Relaxed structures from a DFT study of interstitial Mn in Bi2Te3 (R-3m)

They can include metastable forms and reference structures, such as a clean host or a free molecule. Learned potentials proposed many of the starting structures, and made any amorphous part.

A periodic cell (Bi20MnTe30, charge +2, net moment 5 μB), relaxed in HSE06:
51
Lattice="-10.9873 3.8061 0 -2.1975 6.3435 -10.4599 -2.1975 -8.8809 -10.4599" pbc="T T T"
Te -4.401 -2.54 -20.904
Bi -13.164 -0.023 -18.878
Bi -8.769 -0.045 -18.844
Te -13.214 2.499 -17.174
Te -10.991 -1.301 -17.119
Te -6.615 -1.334 -17.118
Te -13.175 -2.504 -14.266
Te -8.8 -2.484 -14.262
Te -4.375 -2.465 -14.263
Te -10.987 1.303 -14.283
Te -13.137 5.108 -14.253
Te -6.591 1.341 -14.152
Te -8.715 5.094 -14.178
Bi -6.599 -3.76 -12.567
Bi -13.216 0.011 -12.579
Bi -10.983 3.774 -12.554
Bi -11.002 -3.782 -12.508
Bi -8.884 -0.006 -12.525
Bi -4.336 0.019 -12.488
Bi -13.11 7.552 -12.489
Bi -6.563 3.825 -12.271
Te -8.778 -5.071 -10.483
Te -4.404 -5.105 -10.513
Te -11.012 -1.257 -10.452
Te -6.616 -1.245 -10.505
Te -13.162 2.546 -10.504
Te -10.956 6.334 -10.475
Te -8.806 2.528 -10.422
Te -4.364 2.516 -10.421
Te -6.577 6.375 -10.414
Bi -4.417 -2.555 -8.654
Bi -2.244 -6.471 -8.465
Bi -8.86 -2.476 -8.437
Bi -10.986 1.302 -8.372
Bi -6.644 1.253 -8.438
Bi -2.097 1.274 -8.403
Bi -4.382 5.03 -8.36
Bi -8.753 5.066 -8.349
Te -4.391 -0.07 -6.775
Te -6.604 -3.796 -6.732
Te -2.266 -3.826 -6.748
Te -8.83 -0.03 -6.674
Te -6.606 3.737 -6.661
Te -2.181 3.753 -6.665
Te -10.98 3.773 -6.643
Mn -4.391 -2.537 -5.232
Te -8.756 2.576 -3.751
Te -4.365 2.604 -3.807
Te -2.179 -1.277 -3.733
Bi -2.212 1.315 -2.082
Bi -6.54 1.397 -2.003

A periodic cell (Bi20MnTe30, charge +1, net moment 4 μB), relaxed in HSE06:
51
Lattice="-10.9873 3.8061 0 -2.1975 6.3435 -10.4599 -2.1975 -8.8809 -10.4599" pbc="T T T"
Bi -8.782 -0.096 -18.89
Bi -13.171 -0.021 -18.883
Te -13.21 2.485 -17.171
Te -11.004 -1.312 -17.133
Te -6.616 -1.338 -17.134
Te -8.85 2.451 -17.138
Te -13.164 -2.492 -14.272
Te -8.776 -2.48 -14.244
Te -4.372 -2.479 -14.242
Te -10.976 1.297 -14.23
Te -6.582 1.349 -14.215
Te -13.144 5.08 -14.234
Te -8.731 5.102 -14.197
Bi -13.198 0.001 -12.562
Bi -10.997 -3.785 -12.521
Bi -6.592 -3.774 -12.533
Bi -8.817 -0.004 -12.486
Bi -4.368 0.009 -12.476
Bi -11.003 3.766 -12.478
Bi -13.162 7.556 -12.546
Bi -6.553 3.822 -12.411
Te -8.781 -5.073 -10.485
Te -4.402 -5.15 -10.524
Te -10.986 -1.272 -10.451
Te -2.204 -1.27 -10.471
Te -10.988 6.348 -10.487
Te -2.2 6.339 -10.463
Te -6.587 -1.253 -10.441
Te -8.786 2.532 -10.432
Te -4.375 2.525 -10.444
Te -6.584 6.36 -10.441
Bi -2.225 -6.48 -8.47
Bi -4.387 -2.64 -8.455
Bi -8.822 -2.5 -8.42
Bi -6.596 1.244 -8.412
Bi -10.966 1.278 -8.399
Bi -2.149 1.271 -8.388
Bi -4.388 5.033 -8.386
Bi -8.785 5.061 -8.379
Te -2.179 -3.91 -6.7
Te -8.812 -0.038 -6.668
Te -11.001 3.754 -6.659
Te -6.625 3.76 -6.686
Te -2.184 3.785 -6.676
Te -4.401 0.234 -6.537
Mn -4.414 -2.393 -5.503
Te -2.198 -1.288 -3.822
Te -8.764 2.583 -3.777
Te -4.372 2.636 -3.803
Bi -6.557 1.372 -2.035
Bi -2.216 1.381 -2.039

A periodic cell (Bi20MnTe30, charge +3, net moment 2 μB), relaxed in HSE06:
51
Lattice="-10.9873 3.8061 0 -2.1975 6.3435 -10.4599 -2.1975 -8.8809 -10.4599" pbc="T T T"
Te -4.398 -2.524 -20.882
Bi -13.149 -0.028 -18.873
Bi -8.751 -0.05 -18.843
Te -13.2 2.507 -17.182
Te -10.97 -1.288 -17.103
Te -6.595 -1.326 -17.121
Te -13.196 -2.516 -14.284
Te -8.814 -2.48 -14.278
Te -4.393 -2.462 -14.28
Te -11.006 1.298 -14.306
Te -13.142 5.101 -14.262
Te -6.589 1.388 -14.183
Te -8.671 5.046 -14.218
Bi -6.61 -3.753 -12.58
Bi -13.242 0.013 -12.607
Bi -8.893 -0.004 -12.552
Bi -10.984 3.762 -12.579
Bi -11.017 -3.777 -12.513
Bi -4.341 0.019 -12.482
Bi -13.114 7.531 -12.491
Bi -6.565 3.815 -12.291
Te -8.78 -5.087 -10.504
Te -4.409 -5.113 -10.53
Te -10.999 -1.248 -10.458
Te -6.618 -1.237 -10.515
Te -13.162 2.551 -10.528
Te -10.97 6.325 -10.468
Te -8.806 2.525 -10.398
Te -4.363 2.507 -10.411
Te -6.572 6.383 -10.397
Bi -4.415 -2.544 -8.635
Bi -2.233 -6.471 -8.484
Bi -8.854 -2.456 -8.436
Bi -6.641 1.251 -8.445
Bi -2.088 1.274 -8.375
Bi -10.985 1.315 -8.347
Bi -4.37 5.023 -8.346
Bi -8.726 5.064 -8.319
Te -6.582 -3.772 -6.725
Te -2.311 -3.777 -6.707
Te -4.391 -0.118 -6.744
Te -8.827 -0.024 -6.665
Te -6.588 3.732 -6.647
Te -2.167 3.749 -6.648
Te -10.963 3.779 -6.619
Mn -4.391 -2.536 -5.233
Te -4.385 2.595 -3.804
Te -2.201 -1.302 -3.742
Te -8.769 2.569 -3.744
Bi -2.23 1.32 -2.083
Bi -6.55 1.396 -1.983

A periodic cell (Bi20MnTe30, charge -1, net moment 2 μB), relaxed in HSE06:
51
Lattice="-10.9873 3.8061 0 -2.1975 6.3435 -10.4599 -2.1975 -8.8809 -10.4599" pbc="T T T"
Bi -8.791 -0.098 -18.865
Bi -13.169 -0.02 -18.876
Te -13.214 2.494 -17.15
Te -10.985 -1.341 -17.128
Te -6.605 -1.346 -17.125
Te -8.799 2.573 -16.969
Te -13.17 -2.47 -14.262
Te -8.781 -2.501 -14.279
Te -4.377 -2.492 -14.255
Te -6.576 1.239 -14.342
Te -11.005 1.339 -14.283
Te -13.151 5.106 -14.248
Bi -6.609 -3.785 -12.553
Bi -10.981 -3.788 -12.521
Bi -13.192 0.023 -12.531
Bi -8.789 0.028 -12.54
Bi -4.415 0.037 -12.525
Bi -11.003 3.771 -12.498
Bi -13.174 7.581 -12.542
Bi -6.523 3.96 -12.428
Te -13.176 -5.075 -10.46
Te -8.784 -5.081 -10.471
Te -4.421 -5.132 -10.499
Te -10.964 -1.276 -10.47
Te -6.606 -1.254 -10.473
Te -2.229 -1.267 -10.452
Te -8.753 2.529 -10.475
Te -4.376 2.516 -10.452
Te -11.007 6.345 -10.458
Te -6.565 6.376 -10.444
Bi -4.459 -2.687 -8.47
Bi -2.223 -6.429 -8.442
Bi -8.791 -2.517 -8.396
Bi -6.564 1.224 -8.392
Bi -10.967 1.288 -8.423
Bi -2.194 1.25 -8.365
Bi -8.79 5.046 -8.397
Bi -4.371 5.044 -8.378
Te -2.186 -3.898 -6.663
Te -8.819 -0.04 -6.678
Te -6.61 3.755 -6.679
Te -2.19 3.781 -6.654
Te -10.964 3.725 -6.638
Te -4.403 0.148 -6.496
Mn -4.389 -2.487 -5.295
Te -2.183 -1.287 -3.937
Te -6.601 -1.197 -3.825
Te -8.748 2.568 -3.777
Te -4.382 2.607 -3.815
Bi -6.558 1.327 -2.044
Bi -2.204 1.39 -2.05

A periodic cell (Bi20MnTe30, charge -3, net moment 4 μB), relaxed in HSE06 with forces of up to 0.13 eV/Å left:
51
Lattice="-10.9873 3.8061 0 -2.1975 6.3435 -10.4599 -2.1975 -8.8809 -10.4599" pbc="T T T"
Bi -13.174 -0.103 -18.886
Bi -8.724 0.029 -18.888
Te -6.548 -1.381 -17.19
Te -13.176 2.432 -17.193
Te -10.921 -1.257 -17.13
Te -13.108 -2.607 -14.311
Te -4.404 -2.536 -14.287
Te -10.935 1.307 -14.314
Te -6.667 1.3 -14.278
Te -13.2 5.103 -14.329
Te -8.744 -2.514 -14.202
Bi -13.169 0.04 -12.635
Bi -4.414 0.041 -12.587
Bi -10.992 3.801 -12.594
Bi -8.781 -0.001 -12.5
Bi -6.653 3.78 -12.474
Bi -13.141 7.571 -12.549
Bi -6.549 -3.816 -12.448
Bi -10.975 -3.74 -12.444
Te -13.227 2.471 -10.719
Te -4.529 2.55 -10.623
Te -4.314 -5.063 -10.504
Te -11.021 -1.261 -10.484
Te -6.587 -1.229 -10.465
Te -8.87 2.606 -10.491
Te -11.042 6.272 -10.473
Te -13.146 10.049 -10.491
Te -8.737 -5.069 -10.412
Te -6.503 6.316 -10.396
Bi -2.154 -6.515 -8.508
Bi -6.723 1.215 -8.468
Bi -8.771 -2.502 -8.435
Bi -4.365 4.959 -8.394
Bi -4.134 -2.474 -8.318
Bi -2.491 1.098 -8.313
Bi -11.258 1.526 -8.279
Bi -8.786 5.1 -8.343
Te -2.234 -4.059 -6.667
Te -6.517 -3.746 -6.748
Te -8.916 -0.001 -6.73
Te -6.61 3.743 -6.733
Te -2.141 3.657 -6.682
Mn -2.251 -1.083 -6.489
Te -4.672 0.465 -6.335
Te -10.566 3.74 -6.276
Te -6.668 -1.141 -3.848
Te -2.228 -1.237 -3.737
Te -8.666 2.521 -3.68
Te -4.373 2.612 -3.726
Bi -6.628 1.19 -1.966
Bi -2.19 1.437 -1.991

A periodic cell (Bi20MnTe30, charge -2, net moment 3 μB), relaxed in HSE06 with forces of up to 0.12 eV/Å left:
51
Lattice="-10.9873 3.8061 0 -2.1975 6.3435 -10.4599 -2.1975 -8.8809 -10.4599" pbc="T T T"
Bi -13.187 -0.095 -18.868
Bi -8.745 0.07 -18.885
Te -6.583 -1.34 -17.188
Te -13.196 2.466 -17.209
Te -10.935 -1.244 -17.137
Te -13.128 -2.55 -14.332
Te -4.398 -2.49 -14.301
Te -10.947 1.32 -14.292
Te -13.166 5.077 -14.297
Te -8.757 -2.496 -14.236
Te -6.644 1.314 -14.231
Te -8.787 5.132 -14.226
Bi -4.432 -0.011 -12.557
Bi -13.179 0.053 -12.64
Bi -10.972 3.799 -12.575
Bi -13.143 7.537 -12.579
Bi -6.578 -3.817 -12.488
Bi -10.99 -3.719 -12.481
Bi -8.776 -0.02 -12.499
Bi -6.637 3.773 -12.392
Te -2.254 -1.356 -10.636
Te -4.343 -5.053 -10.52
Te -8.76 -5.046 -10.466
Te -11.028 -1.278 -10.514
Te -6.582 -1.224 -10.467
Te -4.426 2.516 -10.518
Te -11.002 6.314 -10.493
Te -13.156 10.068 -10.503
Te -8.883 2.569 -10.441
Te -6.552 6.341 -10.431
Bi -2.177 -6.567 -8.559
Bi -6.696 1.253 -8.478
Bi -8.782 -2.491 -8.428
Bi -4.36 4.977 -8.384
Bi -8.759 5.131 -8.378
Bi -4.135 -2.507 -8.3
Bi -2.293 0.978 -8.27
Bi -11.245 1.368 -8.303
Te -2.228 -4.142 -6.663
Te -6.561 -3.768 -6.724
Te -8.893 0.006 -6.716
Te -2.16 3.736 -6.677
Te -6.621 3.753 -6.722
Mn -2.212 -1.231 -6.488
Te -4.632 0.439 -6.386
Te -10.729 3.953 -6.315
Te -8.728 2.534 -3.754
Te -4.366 2.646 -3.764
Te -2.235 -1.244 -3.697
Bi -6.637 1.24 -1.999
Bi -2.189 1.464 -2.015

A periodic cell (Bi20MnTe30, net moment 3 μB), relaxed in HSE06:
51
Lattice="-10.9873 3.8061 0 -2.1975 6.3435 -10.4599 -2.1975 -8.8809 -10.4599" pbc="T T T"
Bi -8.784 -0.076 -18.873
Bi -13.156 -0.019 -18.895
Te -10.989 -1.316 -17.152
Te -13.21 2.484 -17.172
Te -6.623 -1.34 -17.146
Te -8.814 2.565 -17.015
Te -13.158 -2.508 -14.255
Te -8.759 5.101 -14.259
Te -8.77 -2.503 -14.242
Te -4.376 -2.507 -14.231
Te -10.974 1.303 -14.231
Te -6.574 1.308 -14.236
Te -13.152 5.082 -14.23
Bi -10.98 -3.789 -12.509
Bi -6.594 -3.779 -12.52
Bi -13.207 -0.009 -12.543
Bi -8.788 0.014 -12.509
Bi -4.399 0.029 -12.498
Bi -11.011 3.754 -12.484
Bi -13.165 7.567 -12.538
Bi -6.563 3.925 -12.399
Te -4.412 -5.166 -10.528
Te -8.771 -5.083 -10.477
Te -2.211 -1.287 -10.474
Te -4.393 2.524 -10.468
Te -10.993 6.349 -10.488
Te -2.197 6.331 -10.461
Te -10.97 -1.287 -10.446
Te -6.586 -1.26 -10.44
Te -8.778 2.524 -10.448
Te -6.579 6.372 -10.437
Bi -2.225 -6.468 -8.463
Bi -4.415 -2.666 -8.424
Bi -8.792 -2.529 -8.414
Bi -6.596 1.229 -8.417
Bi -10.979 1.267 -8.417
Bi -2.165 1.275 -8.398
Bi -4.39 5.041 -8.39
Bi -8.783 5.057 -8.389
Te -2.2 -3.916 -6.68
Te -8.817 -0.04 -6.689
Te -11.005 3.751 -6.68
Te -6.627 3.763 -6.697
Te -2.177 3.782 -6.692
Te -4.402 0.273 -6.518
Mn -4.408 -2.344 -5.458
Te -2.181 -1.29 -3.86
Te -8.757 2.57 -3.769
Te -4.374 2.613 -3.794
Bi -6.549 1.332 -2.058
Bi -2.222 1.366 -2.037

A periodic cell (Bi20MnTe30, charge +3, net moment 4 μB), relaxed in HSE06:
51
Lattice="-10.9873 3.8061 0 -2.1975 6.3435 -10.4599 -2.1975 -8.8809 -10.4599" pbc="T T T"
Bi -13.166 -0.029 -18.876
Bi -8.768 -0.068 -18.848
Te -13.217 2.494 -17.17
Te -10.988 -1.303 -17.112
Te -6.613 -1.34 -17.117
Te -13.207 -2.525 -14.284
Te -8.835 -2.497 -14.273
Te -4.41 -2.482 -14.28
Te -11.016 1.283 -14.303
Te -13.166 5.09 -14.267
Te -8.735 5.071 -14.195
Te -6.621 1.314 -14.148
Bi -6.629 -3.778 -12.576
Bi -13.255 0.011 -12.601
Bi -11.011 3.759 -12.565
Bi -11.032 -3.799 -12.518
Bi -8.918 -0.025 -12.533
Bi -4.363 0.003 -12.488
Bi -13.129 7.526 -12.495
Bi -6.591 3.798 -12.284
Te -8.796 -5.085 -10.494
Te -4.422 -5.118 -10.52
Te -6.636 -1.256 -10.505
Te -13.171 2.523 -10.513
Te -10.97 6.323 -10.49
Te -11.029 -1.271 -10.445
Te -8.829 2.529 -10.421
Te -4.378 2.503 -10.427
Te -2.216 6.331 -10.44
Te -6.589 6.366 -10.413
Bi -4.423 -2.553 -8.649
Bi -2.25 -6.483 -8.477
Bi -8.871 -2.474 -8.438
Bi -6.65 1.244 -8.444
Bi -10.992 1.292 -8.369
Bi -2.093 1.271 -8.403
Bi -4.382 5.025 -8.359
Bi -8.744 5.041 -8.334
Te -4.391 -0.066 -6.787
Te -6.598 -3.796 -6.731
Te -2.28 -3.824 -6.738
Te -8.835 -0.037 -6.666
Te -6.6 3.73 -6.654
Te -2.178 3.743 -6.662
Te -10.984 3.769 -6.632
Mn -4.409 -2.544 -5.237
Te -8.783 2.558 -3.762
Te -4.398 2.587 -3.815
Te -2.217 -1.3 -3.743
Bi -2.242 1.314 -2.087
Bi -6.564 1.386 -1.998

A periodic cell (Bi20MnTe30, charge +2, net moment 5 μB), relaxed in DD-RSH-CAM:
51
Lattice="-10.9873 3.8061 0 -2.1975 6.3435 -10.4599 -2.1975 -8.8809 -10.4599" pbc="T T T"
Bi -13.165 -0.023 -18.869
Bi -8.772 -0.05 -18.841
Te -10.994 -1.305 -17.091
Te -6.618 -1.336 -17.092
Te -13.216 2.495 -17.148
Te -13.172 -2.501 -14.294
Te -8.796 -2.48 -14.29
Te -4.373 -2.461 -14.29
Te -10.984 1.308 -14.309
Te -13.138 5.112 -14.28
Te -6.59 1.319 -14.157
Te -8.734 5.112 -14.185
Bi -6.597 -3.761 -12.576
Bi -13.214 0.012 -12.59
Bi -10.99 3.774 -12.558
Bi -10.999 -3.781 -12.518
Bi -8.889 -0.01 -12.528
Bi -4.329 0.014 -12.49
Bi -13.102 7.549 -12.494
Bi -6.561 3.824 -12.279
Te -8.779 -5.064 -10.481
Te -4.404 -5.102 -10.512
Te -11.023 -1.258 -10.452
Te -6.62 -1.246 -10.506
Te -13.159 2.542 -10.498
Te -10.946 6.335 -10.474
Te -8.808 2.533 -10.428
Te -4.361 2.516 -10.42
Te -2.202 6.335 -10.446
Te -6.578 6.371 -10.416
Bi -4.42 -2.555 -8.646
Bi -2.245 -6.476 -8.46
Bi -8.867 -2.473 -8.433
Bi -10.978 1.302 -8.367
Bi -6.651 1.258 -8.436
Bi -2.092 1.28 -8.4
Bi -4.386 5.031 -8.35
Bi -8.755 5.065 -8.339
Te -4.392 -0.05 -6.769
Te -6.629 -3.811 -6.722
Te -2.246 -3.842 -6.741
Te -8.828 -0.034 -6.646
Te -6.61 3.732 -6.634
Te -10.983 3.769 -6.617
Te -2.184 3.752 -6.638
Mn -4.392 -2.537 -5.231
Te -8.753 2.58 -3.778
Te -4.363 2.606 -3.834
Te -2.154 -1.263 -3.744
Bi -2.209 1.32 -2.086
Bi -6.538 1.404 -2.007

A periodic cell (Bi20MnTe30, charge +1, net moment 4 μB), relaxed in DD-RSH-CAM:
51
Lattice="-10.9873 3.8061 0 -2.1975 6.3435 -10.4599 -2.1975 -8.8809 -10.4599" pbc="T T T"
Bi -8.79 -0.087 -18.879
Bi -13.172 -0.019 -18.883
Te -13.216 2.486 -17.15
Te -11.005 -1.312 -17.113
Te -6.626 -1.336 -17.107
Te -13.16 -2.488 -14.305
Te -8.78 -2.478 -14.273
Te -4.373 -2.473 -14.274
Te -10.974 1.304 -14.262
Te -13.138 5.073 -14.263
Te -6.586 1.317 -14.209
Te -8.747 5.117 -14.194
Bi -6.595 -3.784 -12.561
Bi -13.201 0.005 -12.577
Bi -10.997 -3.788 -12.533
Bi -8.838 -0.002 -12.501
Bi -4.359 0.011 -12.485
Bi -10.988 3.772 -12.491
Bi -13.148 7.543 -12.541
Bi -6.544 3.817 -12.359
Te -8.78 -5.057 -10.485
Te -4.405 -5.136 -10.522
Te -11.004 -1.272 -10.457
Te -2.207 -1.28 -10.46
Te -10.971 6.342 -10.483
Te -2.202 6.327 -10.471
Te -6.594 -1.251 -10.448
Te -8.791 2.53 -10.432
Te -4.367 2.52 -10.435
Te -6.579 6.355 -10.446
Bi -4.404 -2.642 -8.573
Bi -2.235 -6.475 -8.465
Bi -8.834 -2.497 -8.422
Bi -6.585 1.243 -8.387
Bi -10.966 1.272 -8.388
Bi -2.152 1.268 -8.351
Bi -4.387 5.035 -8.376
Bi -8.786 5.051 -8.367
Te -6.646 -3.874 -6.7
Te -2.194 -3.906 -6.719
Te -6.621 3.762 -6.655
Te -8.813 -0.042 -6.639
Te -11.002 3.744 -6.621
Te -2.177 3.797 -6.649
Te -4.399 0.263 -6.498
Mn -4.394 -2.41 -5.433
Te -2.18 -1.293 -3.81
Te -8.761 2.575 -3.8
Te -4.37 2.629 -3.845
Bi -2.21 1.389 -2.057
Bi -6.553 1.375 -2.033

A periodic cell (Bi20MnTe30, charge +3, net moment 2 μB), relaxed in DD-RSH-CAM:
51
Lattice="-10.9873 3.8061 0 -2.1975 6.3435 -10.4599 -2.1975 -8.8809 -10.4599" pbc="T T T"
Te -4.395 -2.541 -20.895
Bi -13.15 -0.027 -18.866
Bi -8.761 -0.037 -18.84
Te -13.208 2.503 -17.152
Te -10.976 -1.296 -17.081
Te -6.604 -1.322 -17.092
Te -13.19 -2.508 -14.304
Te -8.817 -2.48 -14.302
Te -4.397 -2.462 -14.306
Te -11.005 1.303 -14.33
Te -13.153 5.107 -14.292
Te -6.601 1.328 -14.187
Te -8.722 5.086 -14.217
Bi -6.614 -3.76 -12.59
Bi -13.239 0.013 -12.604
Bi -10.997 3.773 -12.58
Bi -11.015 -3.778 -12.519
Bi -8.902 -0.005 -12.547
Bi -4.347 0.015 -12.491
Bi -13.109 7.544 -12.488
Bi -6.57 3.818 -12.287
Te -8.783 -5.07 -10.491
Te -4.415 -5.091 -10.515
Te -11.03 -1.247 -10.46
Te -6.621 -1.244 -10.511
Te -13.161 2.544 -10.507
Te -10.938 6.323 -10.466
Te -8.808 2.533 -10.419
Te -4.361 2.514 -10.416
Te -6.566 6.361 -10.411
Bi -4.411 -2.547 -8.639
Bi -2.235 -6.46 -8.469
Bi -8.859 -2.467 -8.438
Bi -6.634 1.254 -8.435
Bi -2.079 1.275 -8.38
Bi -10.972 1.303 -8.347
Bi -4.367 5.031 -8.336
Bi -8.729 5.064 -8.322
Te -6.635 -3.804 -6.722
Te -2.259 -3.816 -6.709
Te -4.38 -0.058 -6.739
Te -8.816 -0.03 -6.635
Te -6.584 3.732 -6.621
Te -10.963 3.774 -6.597
Te -2.164 3.75 -6.624
Mn -4.391 -2.536 -5.233
Te -8.761 2.573 -3.775
Te -4.376 2.592 -3.834
Te -2.148 -1.269 -3.744
Bi -2.219 1.307 -2.086
Bi -6.549 1.386 -1.997

A periodic cell (Bi20MnTe30, charge -1, net moment 2 μB), relaxed in DD-RSH-CAM:
51
Lattice="-10.9873 3.8061 0 -2.1975 6.3435 -10.4599 -2.1975 -8.8809 -10.4599" pbc="T T T"
Bi -8.786 -0.086 -18.854
Bi -13.166 -0.024 -18.868
Te -10.985 -1.332 -17.086
Te -6.612 -1.335 -17.072
Te -13.211 2.489 -17.117
Te -8.832 2.571 -17.008
Te -13.172 -2.477 -14.311
Te -8.795 -2.493 -14.311
Te -4.388 -2.486 -14.304
Te -6.579 1.224 -14.321
Te -11 1.34 -14.329
Te -13.163 5.107 -14.288
Bi -6.608 -3.793 -12.581
Bi -13.197 0.018 -12.569
Bi -10.988 -3.782 -12.528
Bi -8.813 0.022 -12.54
Bi -4.394 0.025 -12.523
Bi -10.996 3.773 -12.527
Bi -13.15 7.574 -12.534
Bi -6.534 3.945 -12.383
Te -8.779 -5.073 -10.472
Te -4.421 -5.124 -10.509
Te -10.991 -1.27 -10.47
Te -6.609 -1.26 -10.481
Te -2.213 -1.281 -10.465
Te -8.77 2.54 -10.461
Te -10.98 6.34 -10.457
Te -13.182 10.145 -10.458
Te -4.375 2.525 -10.445
Te -6.562 6.387 -10.421
Bi -4.453 -2.666 -8.525
Bi -2.237 -6.43 -8.429
Bi -8.816 -2.511 -8.403
Bi -6.582 1.232 -8.397
Bi -10.975 1.288 -8.394
Bi -2.172 1.256 -8.369
Bi -8.78 5.049 -8.359
Bi -4.371 5.048 -8.353
Te -2.175 -3.904 -6.637
Te -8.807 -0.041 -6.637
Te -10.973 3.729 -6.593
Te -6.599 3.746 -6.629
Te -2.174 3.768 -6.617
Te -4.398 0.149 -6.522
Mn -4.384 -2.497 -5.278
Te -2.147 -1.286 -3.901
Te -4.377 2.59 -3.873
Te -6.614 -1.192 -3.849
Te -8.753 2.578 -3.813
Bi -6.545 1.334 -2.056
Bi -2.204 1.381 -2.059

A periodic cell (Bi20MnTe30, charge -3, net moment 4 μB), relaxed in DD-RSH-CAM with forces of up to 0.20 eV/Å left:
51
Lattice="-10.9873 3.8061 0 -2.1975 6.3435 -10.4599 -2.1975 -8.8809 -10.4599" pbc="T T T"
Bi -13.157 -0.086 -18.875
Bi -8.742 0.038 -18.876
Te -13.189 2.448 -17.16
Te -6.565 -1.363 -17.145
Te -10.906 -1.232 -17.081
Te -13.113 -2.569 -14.386
Te -10.957 1.329 -14.358
Te -13.2 5.102 -14.376
Te -4.423 -2.541 -14.341
Te -6.684 1.347 -14.317
Te -8.748 -2.498 -14.247
Bi -13.193 0.039 -12.656
Bi -4.43 0.013 -12.61
Bi -10.996 3.796 -12.597
Bi -6.558 -3.844 -12.495
Bi -10.977 -3.72 -12.471
Bi -8.803 0.023 -12.531
Bi -13.092 7.533 -12.534
Bi -6.665 3.792 -12.432
Te -2.253 -1.312 -10.691
Te -4.506 2.515 -10.579
Te -4.322 -4.988 -10.477
Te -11.037 -1.251 -10.493
Te -6.601 -1.258 -10.505
Te -13.144 10.06 -10.488
Te -8.748 -5.056 -10.433
Te -8.877 2.539 -10.41
Te -11.009 6.236 -10.402
Te -6.513 6.321 -10.387
Bi -2.193 -6.533 -8.532
Bi -6.64 1.13 -8.469
Bi -8.801 -2.511 -8.448
Bi -4.25 -2.447 -8.413
Bi -2.406 1.139 -8.398
Bi -4.378 4.966 -8.376
Bi -11.169 1.372 -8.3
Bi -8.75 5.088 -8.303
Te -6.548 -3.727 -6.754
Te -2.281 -4.036 -6.66
Te -8.895 -0.008 -6.658
Te -6.581 3.688 -6.686
Te -2.136 3.657 -6.675
Mn -2.241 -1.128 -6.397
Te -4.61 0.438 -6.187
Te -10.626 3.873 -6.198
Te -6.655 -1.146 -3.915
Te -8.689 2.529 -3.759
Te -4.382 2.555 -3.835
Te -2.195 -1.232 -3.607
Bi -6.598 1.197 -2.041
Bi -2.174 1.515 -1.997

A periodic cell (Bi20MnTe30, charge -2, net moment 3 μB), relaxed in DD-RSH-CAM with forces of up to 0.14 eV/Å left:
51
Lattice="-10.9873 3.8061 0 -2.1975 6.3435 -10.4599 -2.1975 -8.8809 -10.4599" pbc="T T T"
Bi -13.151 -0.081 -18.878
Bi -8.746 0.033 -18.878
Te -6.568 -1.355 -17.151
Te -13.2 2.447 -17.169
Te -10.919 -1.239 -17.096
Te -13.113 -2.554 -14.371
Te -8.748 -2.503 -14.263
Te -4.397 -2.521 -14.317
Te -10.95 1.307 -14.321
Te -6.658 1.316 -14.269
Te -13.182 5.069 -14.348
Bi -13.181 0.042 -12.627
Bi -4.422 -0.001 -12.573
Bi -11.004 3.793 -12.589
Bi -13.109 7.536 -12.553
Bi -6.563 -3.825 -12.495
Bi -10.98 -3.725 -12.487
Bi -8.797 -0.012 -12.516
Bi -6.662 3.773 -12.416
Te -2.249 -1.315 -10.621
Te -4.332 -5.019 -10.483
Te -11.028 -1.274 -10.488
Te -6.585 -1.248 -10.465
Te -4.459 2.512 -10.535
Te -11.007 6.277 -10.454
Te -13.143 10.044 -10.516
Te -8.754 -5.056 -10.443
Te -8.909 2.551 -10.425
Te -6.531 6.338 -10.413
Bi -2.187 -6.562 -8.546
Bi -6.701 1.227 -8.491
Bi -8.798 -2.513 -8.436
Bi -4.244 -2.53 -8.354
Bi -2.34 1.163 -8.365
Bi -4.374 4.99 -8.386
Bi -11.171 1.335 -8.329
Bi -8.761 5.119 -8.339
Te -2.252 -4.092 -6.708
Te -6.561 -3.768 -6.71
Te -8.902 0 -6.685
Te -6.604 3.731 -6.704
Te -2.146 3.706 -6.67
Mn -2.228 -1.164 -6.413
Te -4.619 0.465 -6.352
Te -10.669 3.929 -6.253
Te -6.618 -1.183 -3.833
Te -8.707 2.535 -3.769
Te -4.372 2.616 -3.806
Te -2.226 -1.244 -3.623
Bi -6.607 1.229 -2.028
Bi -2.171 1.492 -2.007

A periodic cell (Bi20MnTe30, net moment 3 μB), relaxed in DD-RSH-CAM:
51
Lattice="-10.9873 3.8061 0 -2.1975 6.3435 -10.4599 -2.1975 -8.8809 -10.4599" pbc="T T T"
Bi -8.792 -0.072 -18.86
Bi -13.157 -0.02 -18.891
Te -10.993 -1.324 -17.128
Te -6.628 -1.333 -17.11
Te -13.219 2.487 -17.146
Te -8.82 2.572 -17.031
Te -13.153 -2.504 -14.287
Te -8.771 -2.505 -14.276
Te -4.375 -2.496 -14.266
Te -10.972 1.312 -14.262
Te -13.146 5.077 -14.26
Te -8.778 5.117 -14.251
Te -6.577 1.278 -14.245
Bi -13.206 -0.004 -12.557
Bi -10.981 -3.79 -12.521
Bi -6.596 -3.79 -12.547
Bi -8.807 0.012 -12.526
Bi -4.39 0.027 -12.507
Bi -11.002 3.761 -12.493
Bi -13.152 7.553 -12.536
Bi -6.554 3.918 -12.358
Te -4.415 -5.155 -10.522
Te -8.77 -5.062 -10.471
Te -10.987 -1.285 -10.451
Te -2.216 -1.298 -10.465
Te -8.78 2.524 -10.454
Te -4.388 2.528 -10.46
Te -10.975 6.348 -10.483
Te -13.184 10.13 -10.465
Te -6.592 -1.264 -10.444
Te -6.573 6.386 -10.431
Bi -2.232 -6.46 -8.455
Bi -4.429 -2.675 -8.537
Bi -8.807 -2.524 -8.407
Bi -6.588 1.228 -8.397
Bi -10.982 1.264 -8.41
Bi -2.168 1.27 -8.374
Bi -8.785 5.045 -8.377
Bi -4.39 5.05 -8.375
Te -2.203 -3.908 -6.689
Te -8.822 -0.036 -6.658
Te -11.007 3.744 -6.651
Te -6.624 3.764 -6.662
Te -2.174 3.79 -6.667
Te -4.4 0.283 -6.498
Mn -4.383 -2.372 -5.396
Te -2.16 -1.304 -3.859
Te -8.755 2.568 -3.793
Te -4.37 2.607 -3.832
Bi -6.546 1.338 -2.056
Bi -2.214 1.368 -2.053
